First-principles data

HSE06 gives trirutile CoO6Ta2 a maximum on-site magnetic moment of 2.64 μ_B, a magnetic polarization J of 0.00 T and an energy of the lowest non-ferromagnetic order relative to the ferromagnetic state of -2 meV per magnetic atom.
r2SCAN+rVV10 predicts that Nb3O24P6W (R3, #146) has a maximum on-site magnetic moment of 1.05 μ_B, a magnetic polarization J of 0.07 T and an energy of the lowest non-ferromagnetic order relative to the ferromagnetic state of 21 meV per magnetic atom.
r2SCAN+rVV10 gives La5In3 (I4/mcm) a maximum on-site magnetic moment of 0.21 μ_B, a magnetic polarization J of 0.05 T and a spin polarization ratio at the Fermi energy (absolute value) of 22 %.
r2SCAN+D4 predicts that Tm3N2 (R-3m) (remark: 4f moments left out; the magnetic order is undecided) has a maximum on-site magnetic moment of 0.08 μ_B, a magnetic polarization J of 0.02 T, a spin polarization ratio at the Fermi energy (absolute value) of 5 % and an energy of the lowest non-ferromagnetic order relative to the ferromagnetic state of 2 meV per magnetic atom.
r2SCAN gives schafarzikite-type NiO4Sb2 a maximum on-site magnetic moment of 1.65 μ_B, a magnetic polarization J of 0.00 T and an energy of the lowest non-ferromagnetic order relative to the ferromagnetic state of -11 meV per magnetic atom.
r2SCANh predicts that MgMo2O4 (Fd-3m, #227) has a maximum on-site magnetic moment of 1.58 μ_B and a magnetic polarization J of 0.00 T.
r2SCAN gives Mn2Pd5In (Pbam) a maximum on-site magnetic moment of 4.20 μ_B, a magnetic polarization J of 0.88 T, a spin polarization ratio at the Fermi energy (absolute value) of 53 % and an energy of the lowest non-ferromagnetic order relative to the ferromagnetic state of 18 meV per magnetic atom.
r2SCAN+rVV10 predicts that Sc3S (Cmcm) (remark: the magnetic order is undecided) has a maximum on-site magnetic moment of 0.19 μ_B, a magnetic polarization J of 0.00 T, a spin polarization ratio at the Fermi energy (absolute value) of 0.00 % and an energy of the lowest non-ferromagnetic order relative to the ferromagnetic state of -4 meV per magnetic atom.
r2SCAN predicts that CaNi5 (P6/mmm) has a maximum on-site magnetic moment of 0.62 μ_B, a magnetic polarization J of 0.38 T, a spin polarization ratio at the Fermi energy (absolute value) of 69 % and an energy of the lowest non-ferromagnetic order relative to the ferromagnetic state of 30 meV per magnetic atom.
r2SCAN+U predicts that AsNiO3 (P-31m, #162) has a maximum on-site magnetic moment of 1.70 μ_B, a magnetic polarization J of 0.00 T and an energy of the lowest non-ferromagnetic order relative to the ferromagnetic state of -11 meV per magnetic atom.
r2SCAN gives Ba3InN (P4/mbm, #127) a maximum on-site magnetic moment of 0.63 μ_B, a magnetic polarization J of 0.00 T, a spin polarization ratio at the Fermi energy (absolute value) of 0.00 % and an energy of the lowest non-ferromagnetic order relative to the ferromagnetic state of -26 meV per magnetic atom.
r2SCAN predicts that ReS32Ti15 (Cm, #8) has a maximum on-site magnetic moment of 1.41 μ_B, a magnetic polarization J of 0.00 T and an energy of the lowest non-ferromagnetic order relative to the ferromagnetic state of -23 meV per magnetic atom.
r2SCAN predicts that EuMn2O5 (Pbam) (remark: the magnetic order is undecided) has a maximum on-site magnetic moment of 6.10 μ_B, a magnetic polarization J of 0.91 T, a spin polarization ratio at the Fermi energy (absolute value) of 100 % and an energy of the lowest non-ferromagnetic order relative to the ferromagnetic state of -15 meV per magnetic atom.
r2SCAN gives Mn3Si4 (I4/mmm, #139) (remark: the magnetic order is undecided) a maximum on-site magnetic moment of 0.87 μ_B, a magnetic polarization J of 0.12 T, a spin polarization ratio at the Fermi energy (absolute value) of 85 % and an energy of the lowest non-ferromagnetic order relative to the ferromagnetic state of 2 meV per magnetic atom.
r2SCAN predicts that Co3Hf (Pm-3m, #221) has a maximum on-site magnetic moment of 1.21 μ_B, a magnetic polarization J of 0.64 T and a spin polarization ratio at the Fermi energy (absolute value) of 94 %. When Co3Hf (C15, Fd-3m) is measured, the saturation moment per atom is 0.09 μB.
r2SCAN+U gives Cr2O8SnTe (Cmmm, #65) a maximum on-site magnetic moment of 2.42 μ_B, a magnetic polarization J of 0.00 T and an energy of the lowest non-ferromagnetic order relative to the ferromagnetic state of -7 meV per magnetic atom.
r2SCAN+U gives Bi7Cu16MnO32 (C2) a maximum on-site magnetic moment of 3.49 μ_B, a magnetic polarization J of 0.00 T and an energy of the lowest non-ferromagnetic order relative to the ferromagnetic state of -7 meV per magnetic atom.
PBE0 gives CoO32Zr15 (P1, #1) (remark: the magnetic order is undecided) a maximum on-site magnetic moment of 3.09 μ_B and a magnetic polarization J of 0.11 T.
r2SCAN gives FeSiV (P-62m, #189) a maximum on-site magnetic moment of 2.10 μ_B, a magnetic polarization J of 0.00 T, a spin polarization ratio at the Fermi energy (absolute value) of 0.00 % and an energy of the lowest non-ferromagnetic order relative to the ferromagnetic state of -77 meV per magnetic atom.
r2SCAN gives In3O2Sr9 (P-3m1, #164) a maximum on-site magnetic moment of 0.18 μ_B, a magnetic polarization J of 0.00 T, a spin polarization ratio at the Fermi energy (absolute value) of 0.00 % and an energy of the lowest non-ferromagnetic order relative to the ferromagnetic state of -7 meV per magnetic atom.
r2SCAN predicts that Mn3Pt (P-4m2) has a maximum on-site magnetic moment of 3.86 μ_B, a magnetic polarization J of 0.00 T, a spin polarization ratio at the Fermi energy (absolute value) of 0.00 % and an energy of the lowest non-ferromagnetic order relative to the ferromagnetic state of -234 meV per magnetic atom. When Mn3Pt (Cu3Au type, Pm-3m) is measured, the ordered moment is 3 μB (for Mn, 77 K, atomically ordered).
r2SCAN+U gives MnFeSiO5 (Pnnm) a maximum on-site magnetic moment of 3.90 μ_B, a magnetic polarization J of 0.00 T and an energy of the lowest non-ferromagnetic order relative to the ferromagnetic state of -56 meV per magnetic atom.
r2SCAN+U gives CoMgO8P2Sr (P-1, #2) a maximum on-site magnetic moment of 2.57 μ_B, a magnetic polarization J of 0.00 T and an energy of the lowest non-ferromagnetic order relative to the ferromagnetic state of -1 meV per magnetic atom.
HSE06 predicts that La2MnNiO6 (P21/c, #14) has a maximum on-site magnetic moment of 2.68 μ_B, a magnetic polarization J of 0.50 T and an energy of the lowest non-ferromagnetic order relative to the ferromagnetic state of 25 meV per magnetic atom. When La2MnNiO6 (P21/c) is measured, the saturation moment per atom is 0.439 μB (polycrystal, 5 K, magnetization up to 5 T). When La2MnNiO6 (double perovskite) is measured, the ordered moment is 3 μB (ceramic, for Mn, neutron diffraction).